Calculated properties

The neutral point defect Si_i in silicon (54-site supercell) was studied in SCC-DFTB (tight binding), where its theoretical width of the largest electronic gap close to E_F equals 1.266 eV and its theoretical E_gap (HOMO-LUMO) equals 0.000 eV. Experiment gives undoped Si (crystalline, Fd-3m) a band gap of 1.1 eV.
Within PBEsol, the neutral point defect V_O (next to 2 W) in tetragonal tungsten trioxide [P4/ncc, no. 130] (32-site supercell) (remark: doubtful) is found to have a theoretical width of the largest electronic gap close to E_F of 1.032 eV. As measured, WO3 (P21/c) has a band gap of 2.6 eV (n-type).
P substituting for Se in Na2MgSe2 [Ibam] (1 in 12) was studied in LDA, where its theoretical width of the largest electronic gap close to E_F equals 1.446 eV and its theoretical E_gap (HOMO-LUMO) equals 0.079 eV.
A neutral Zn vacancy (site 1 of 3) in CdZn3O4 [P3m1] (32-atom cell) was studied in HSE06+D3(BJ), where its theoretical width of the largest electronic gap close to E_F equals 0.767 eV, its theoretical E_gap (HOMO-LUMO) equals 0.371 eV, its net spin magnetic moment per cell equals 2 μ_B and its maximum local spin moment equals 0.533 μ_B. Experimentally, CdZn3O4 (alloy, P63mc) has a band gap of 2.46 eV (film, near-band-edge luminescence).
Mg5Se2Te3 [C2/m] was studied in PBE, where its theoretical width of the largest electronic gap close to E_F equals 0.836 eV and its theoretical E_gap (HOMO-LUMO) equals 0.836 eV.
Within HSE06, the point defect I_S (site 1 of 2) in Zn5S4Te [I-4m2, no. 119] (25% I doping) is found to have a theoretical width of the largest electronic gap close to E_F of 0.868 eV and a theoretical E_gap (HOMO-LUMO) of 0.000 eV.
Within PBEsol, the neutral point defect Li_i in Ga5BAs6 [P3m1, no. 156] (48-site supercell) (remark: doubtful) is found to have a theoretical width of the largest electronic gap close to E_F of 0.274 eV.
aluminum arsenide was studied in r2SCAN, where its theoretical width of the largest electronic gap close to E_F equals 1.851 eV and its theoretical E_gap (HOMO-LUMO) equals 1.851 eV. When it is measured, the band gap is 2.16 eV (cubic, indirect).
Within PBE0, carbon [R-3m, no. 166] (biaxially strained by +0.5% in the (111) plane) is found to have a theoretical width of the largest electronic gap close to E_F of 6.110 eV and a theoretical E_gap (HOMO-LUMO) of 6.110 eV. Experimentally, unstrained C (diamond, Fd-3m) has a band gap of 5.5 eV (300 K).
Within PBE, the neutral point defect V_S (site 2 of 2) in AlGaIn2S6 [R3, no. 146] (30-site supercell) (remark: doubtful) is found to have a theoretical width of the largest electronic gap close to E_F of 0.760 eV and a theoretical E_gap (HOMO-LUMO) of 0.760 eV.
The point defect Zn_Ga in GaScCu2O4 [P-3m1, no. 164] (1/4 substitution) was studied in PBEsol, where its theoretical width of the largest electronic gap close to E_F equals 1.392 eV and its theoretical E_gap (HOMO-LUMO) equals 0.000 eV.
The point defect Br_Se in PbGe3SeSTe2 [Pm, no. 6] (1/4 substitution) was studied in PBE, where its theoretical width of the largest electronic gap close to E_F equals 0.463 eV and its theoretical E_gap (HOMO-LUMO) equals 0.000 eV.
Within PBE, the point defect In_Cd in cadmium aluminum selenide [I41/amd, no. 141] (1/4 substitution) is found to have a theoretical width of the largest electronic gap close to E_F of 0.965 eV and a theoretical E_gap (HOMO-LUMO) of 0.000 eV. Measurements on undoped CdAl2Se4 (I-4) find a band gap of 2.95 eV (single crystal, 295 K, transmittance and reflectance).
Within B3LYP, SnSiS4 [P-4m2] is found to have a theoretical width of the largest electronic gap close to E_F of 2.756 eV and a theoretical E_gap (HOMO-LUMO) of 2.756 eV.
Within PBEsol, Zn3BeS4 [P3m1, no. 156] is found to have a theoretical width of the largest electronic gap close to E_F of 2.572 eV and a theoretical E_gap (HOMO-LUMO) of 2.572 eV.
Zn3CdS2Te2 [Cmm2, no. 35] was studied in PBEsol, where its theoretical width of the largest electronic gap close to E_F equals 0.673 eV and its theoretical E_gap (HOMO-LUMO) equals 0.673 eV.